Calculated properties

We ran rev-vdW-DF2 on SnGeSiN4 in Cm and found that its theoretical smallest direct gap is 1.192 eV.
We ran optB88-vdW on SnSiO4 in C2221 (remark: doubtful: it includes the strain energy of another functional's geometry) and found that its energy of formation is -2.05 eV/atom.
When PbGe in P63mc (under biaxial strain of -0.75% in the (11-20) plane) is calculated with PBEsol, the density of states within about 0.2 eV of the Fermi level is 0.169 states/eV per atom, the mean Fermi velocity is 4.816 10⁵ m/s, the energy relative to the unstrained cell is 0.886 meV/atom and the mean in-plane stress, positive in tension is -0.607 GPa.
We ran LDA on WSiC2 in P63mc (under biaxial strain of +1.5% in the (0001) plane) and found that its density of states within about 0.2 eV of the Fermi level is 0.478 states/eV per atom.
We ran HSE06@PBE on an atomically thin sheet of AsSbSTe2 (under an in-plane biaxial strain of -1.5%) (remark: doubtful) and found that its electron affinity is 4.38 eV.
We ran HSE06@PBE on GeHf2N4 in P21/m and found that its theoretical band gap is 2.76 eV.
We ran HSE06@PBE on InAlSb2 in Cm (+2% uniaxial strain along [001]) and found that its theoretical band gap is 1.06 eV.
We ran r²SCAN on AlInPAs in Pm (+3% [010] uniaxial strain, lateral dimensions fixed) and found that its hole mass (harmonic mean over directions) is 0.242 m_e, its energy relative to the unstrained cell is 8.474 meV/atom and its uniaxial stress, positive in tension is 3.674 GPa.
We ran PBE on AuAg2In in Fm-3m (at 6 GPa) and found that its density of states within about 0.2 eV of the Fermi level is 0.264 states/eV per atom and its mean Fermi velocity is 13.45 10⁵ m/s.
We ran r²SCAN on ScCsRb2F6 in I4/m and found that its mean electron mass is 0.52 m_e.
We ran MACE-MPA-0 (machine-learned potential) on CdBe3S2Te2 in R3m and found that its lowest optical phonon at the zone centre (negative if imaginary) is 44.60 cm⁻¹.
We ran rev-vdW-DF2 on Ge2Ga2O5 in P-3m1 and found that its lattice constant a is 3.104 Å, its lattice constant c is 12.82 Å, its density is 5.660 g/cm³ and its mean distance to the nearest neighbour is 2.133 Å.
We ran rev-vdW-DF2 on a sheet of WSe2 (on the lattice of WS2) and found that its electron affinity is 3.65 eV.
When CrHfC2 in P4/mmm is calculated with PBEsol (remark: not the ground state), the elastic constant C12 is 167.9 GPa, the elastic constant C13 is 105.8 GPa, the elastic constant C33 is 512.7 GPa, the elastic constant C44 is 154.0 GPa, the largest spin moment on one atom is 1.647 μB and the Poisson's ratio (Hill average) is 0.225.
We ran PET-MAD-S 1.6 (machine-learned potential) on In2Ag9Au in Cmmm (-0.8% uniaxial strain parallel to [100]) and found that its volume is 18.0 Å³/atom.
When ZrSiO4 in P-4m2 is calculated with PBE, the energy of formation is -2.53 eV/atom. Experimentally, ZrSiO4 (phase not stated) has a formation enthalpy of -2036 kJ/mol (298 K).
When Bi2HfSrSb4 in P4/mmm (under 3 GPa pressure) is calculated with PBE, the volume is 27.4 Å³/atom.
When HfV5CN5 in P3m1 is calculated with MACE-MPA-0 (machine-learned potential), the volume is 9.6 Å³/atom.
We ran PBE on ZrPbO3 in P4mm (remark: doubtful) and found that its volume is 14.9 Å³/atom. When ZrPbO3 (Pbam) is measured, the volume is 14.25 Å³/atom (300 K, diffraction).
We ran r²SCAN on NbTaNa2O6 in R3 (under biaxial strain of +1.5% in the (0001) plane) and found that its theoretical band gap is 3.18 eV.
We ran MACE-MPA-0 (machine-learned potential) on Pt2CoNiSi4 in Pm and found that its shear modulus (Hill average) is 77.70 GPa, its Young's modulus (Hill average) is 204.1 GPa, its Poisson's ratio (Hill average) is 0.313, its longitudinal speed of sound in a polycrystal is 5.503 km/s, its transverse speed of sound in a polycrystal is 2.870 km/s and its elastic Debye temperature is 400.1 K.
We ran r²SCAN on HfSrO3 in P4/mbm (+0.75% uniaxial strain parallel to [110]) and found that its volume is 13.7 Å³/atom.
We ran PBEsol on WMo3N4 in P63mc and found that its density of states within about 0.4 eV of the Fermi level is 0.400 states/eV per atom, its shear modulus (Hill average) is 228.5 GPa, its Young's modulus (Hill average) is 569.8 GPa, its elastic constant C11 is 576.5 GPa, its elastic constant C12 is 232.0 GPa and its elastic constant C13 is 250.6 GPa.
We ran Stillinger-Weber (force field) on HgCdSSe in R3m (-0.5% uniaxial strain parallel to [0001]) and found that its energy relative to the unstrained cell is 0.173 meV/atom and its uniaxial stress, positive in tension is -0.455 GPa.